Compound & Space group & System & Theory & Remark & Result & measured \\
\hline
δ2-molybdenum mononitride & - & (10$\bar{1}$0) surface plane, 7.5-Å-thick slab & LDA & - & density of states within about 0.4 eV of the Fermi energy 0.832 states/eV per atom & - \\
CuIrBeLi & F$\bar{4}$3m & Li$_\text{Be}$[0], 32-atom supercell, elemental reference states & PBEsol & - & E$_{f}$ 1.39 eV & - \\
beta-indium monoselenide & - & 2D form, 1-layer slab & r²SCAN+D3(BJ) & - & ionization potential (IP) 6.29 eV & - \\
α-PbO2-type stannic oxide & Pbcn & F$_\text{O}$, with 12.5% fluorine & r2SCAN & - & unit-cell parameter a 4.817 Å; unit-cell edge length b 5.860 Å; c lattice constant 5.355 Å; mean dopant–neighbour distance over the 3 closest atoms 2.248 Å; relative change in mean atomic volume 6.142 % & - \\
zinc silicon nitride (ZnSiN$_{2}$) & R3m & (11$\bar{2}$0) surface plane, 7.6-Å-thick slab & SevenNet-l3i5 (machine-learned potential) & - & surface energy 1.09 J m⁻² & - \\
Li$_{6}$Sb$_{2}$Se$_{3}$S$_{3}$ & P1 & - & PET-OMat-S (machine-learned potential) & - & isotropic shear modulus μ (Hill approximation) 17.13 GPa; Young's modulus (Voigt–Reuss–Hill average) 40.17 GPa; highest Γ-point phonon frequency of the simulation cell 354.8 cm⁻¹; energy of mixing ΔE$_{mix}$ (reference states: Li$_{3}$SbS$_{3}$ and Li$_{3}$SbSe$_{3}$, both in space group R$\bar{3}$) 4.261 meV/atom; Voigt-Reuss-Hill Poisson ratio ν$_{VRH}$ 0.172; longitudinal wave speed c$_{L}$ in a polycrystal 3.614 km s⁻¹ & - \\
GaInSeTe & R3m & 2D form, 1-layer slab & PBE+D3(BJ) & - & harmonic average of the effective mass of holes over crystal directions 0.203 m₀ & - \\
alpha-lithium nitridoborate & - & Ge$_\text{B}$, 1 out of 4 & vdW-DF & - & theoretical occupied-unoccupied gap 0.000 eV & - \\
Mg$_{2}$PCl & P3m1 & - & PBE & - & cell volume per atom 22.0 Å³ per atom & - \\
ScInGaAlS6 & R3 & - & PW91 & - & harmonic average of the effective mass of holes over crystal directions 1.217 m₀ & - \\
trigonal tellurium & - & (10$\bar{1}$1) surface plane, 19.2-Å-thick slab & PBE & - & work function Φ 4.57 eV & Te (P3121): work function 4.95 eV \\
InBPSb & P3m1 & (11-20) surface, 3.9 Å film & PBE+D3 & doubtful: it includes the strain energy of another functional's geometry & surface energy 0.58 J m⁻² & - \\
scandium tantalate (ScTaO$_{4}$) & Cmmm & Sc$_\text{Ta}$[0], supercell of 24 atoms & HSE03 & - & theoretical widest band gap in the vicinity of the Fermi level 3.714 eV; theoretical occupied-unoccupied gap 0.075 eV; cell spin magnetic moment 1.998 μ_B; maximum spin magnetic moment on a single atom 0.355 μ_B & - \\
Al2GeSiO7 & Cm & (010) surface, 3.9 Å film & PBEsol & - & electron affinity 4.53 eV & - \\
2H-silicon carbide & P6$_{3}$mc & B$_\text{C}$, (0001)-oriented, in-plane biaxial strain of +1.5%, 1 of 18 sites doped & PBE & doubtful & substitutional energy 2.08 eV & - \\
SnGe$_{2}$Sb$_{6}$S$_{3}$Te$_{9}$ & Cm & V$_\text{Te}$[0] (site 6 of 6), 42-atom supercell, elemental reference states & r2SCAN & doubtful: it includes the strain energy of another functional's geometry & E$_{f}$ 1.54 eV & - \\